formula, space group, system, method, remark, result, experiment
W3Mo, No. 225, isolated Sn solute atom, r2SCAN, -, heat of solution of Sn 1.33 eV; heat of solution of Sn at saturation 1.33 eV; change of volume by one atom of Sn 3.6 Å³, -
OsAl, Pm-3m, -, r2SCAN, -, volume 13.4 Å³ per atom, -
Mg4VO5, No. 12, -, HSE06, -, calculated band gap 3.45 eV, -
Pt3CuZn4 (1 1 4), No. 139, -, RPBE, -, adsorption energy of H by RPBE -0.29 eV; adsorption energy of S by RPBE -0.92 eV; adsorption energy of H less that of S by RPBE 0.64 eV, -
Ag2In2Se3S, No. 5, -, "the study of doping limits (r2SCAN+rVV10, against HSE06's band edges)", -, n-type doping limit below the conduction-band bottom -0.11 eV; p-type doping limit above the valence-band top 0.09 eV, -
CdZn4Te4Se, Imm2, Sb on Zn's site, "r2SCAN+rVV10, against HSE06's band edges", -, "defect's donor level, below the conduction-band bottom 0.76 eV; defect's deepest level, from the nearer band edge 0.76 eV", -
BaBi2O6 (0001), No. 162, -, r2SCAN, -, adsorption energy of H2O on a metal or metalloid ion -0.97 eV; adsorption energy of NH3 on a metal or metalloid ion -0.80 eV; adsorption energy of H2O on a metal or metalloid ion less that of NH3 -0.17 eV, -
Ti3Ge2 (0 0 1), No. 127, slab: large, RPBE, -, adsorption energy of Cl by RPBE -2.87 eV, -
Cu8Zn16InAl7S32, No. 121, -, B3LYP, -, volume 20.3 Å³ per atom, -
Cu3TeS3Cl (11-20), No. 160, -, r2SCAN, -, surface energy 0.41 J/m², -
V2GeN, No. 194, -, PBEsol, -, volume 11.4 Å³ per atom, -
CaHg3Sn, No. 221, -, r2SCAN, -, volume 25.6 Å³ per atom, -
WO3, P21/c, -, r2SCAN, -, density 7.25 g/cm³; energy above competing phases -60 meV/atom; cohesive energy 6.42 eV/atom, "WO3 (triclinic, P-1): density = 7.16 g/cm³, cohesive energy = 6.3084 eV per atom (0 K)"
Y4AsTe3, No. 166, -, r2SCAN+rVV10, -, density 6.07 g/cm³; energy above competing phases 28 meV/atom; cohesive energy 5.15 eV/atom; states at Fermi level 0.43 per eV per atom, -
BaGe2P2, No. 105, -, HSE06, -, calculated least direct gap 1.30 eV; calculated band gap with spin-orbit coupling 1.24 eV, -
BaTaO2N, P4/mmm, (112) surface, r2SCAN, -, surface energy 1.25 J/m², -
SrFeIrO6, No. 149, -, HSE06, -, calculated least direct gap 1.38 eV; density 6.07 g/cm³; energy above competing phases 122 meV/atom, -
brannerite CdV2O6, -, -, r2SCAN+rVV10, -, depth of the self-trapped hole's level 0.64 eV; hole self-trapping energy 0.079 eV, -
BaSm4Si3O12Se, No. 173, -, r2SCAN, -, volume 14.0 Å³ per atom, -
MnCdSb, P4/nmm, -, r2SCAN, -, bulk modulus 54 GPa, -
CuPt-ordered GaAlAs2, R3m, -, DD-RSH-CAM, -, calculated band gap by DD-RSH-CAM 1.98 eV, -
Sr2GaSnN, No. 11, -, r2SCAN, -, density 4.88 g/cm³; energy above competing phases -20 meV/atom; cohesive energy 3.67 eV/atom, -
Mg3Hg12RuS16, Fmm2, (331) surface, r2SCAN+rVV10, perhaps lowered by a distortion, surface energy 0.50 J/m², -
PtO, P42/mmc, (211) surface, r2SCAN, -, surface energy 1.20 J/m², -
MnTeO3, No. 62, -, r2SCAN+U, -, bulk modulus 86 GPa, -
Zr3N2, C2/m, -, r2SCAN, -, volume 14.6 Å³ per atom, -
α-CuAlCl4, -, -, HSE06, -, calculated band gap 4.49 eV, "optical gap = 4.39 eV (powder, diffuse reflectance)"
TaPd2 (0 1 3), No. 71, -, r2SCAN, -, surface energy 2.25 J/m², -
Ca2SnS4, No. 65, -, HSE06, -, calculated band gap 2.06 eV, Ca2SnS4 (orthorhombic): band gap = 2.32 eV
CsCl-type RhZn (2 1 0), -, -, r2SCAN, -, surface energy 2.10 J/m², -
BaAu2, No. 191, -, r2SCAN+rVV10, -, shear modulus 20 GPa; Young's modulus 54 GPa, -
ThFe4Al8, No. 139, -, r2SCAN, -, bulk modulus 118 GPa, -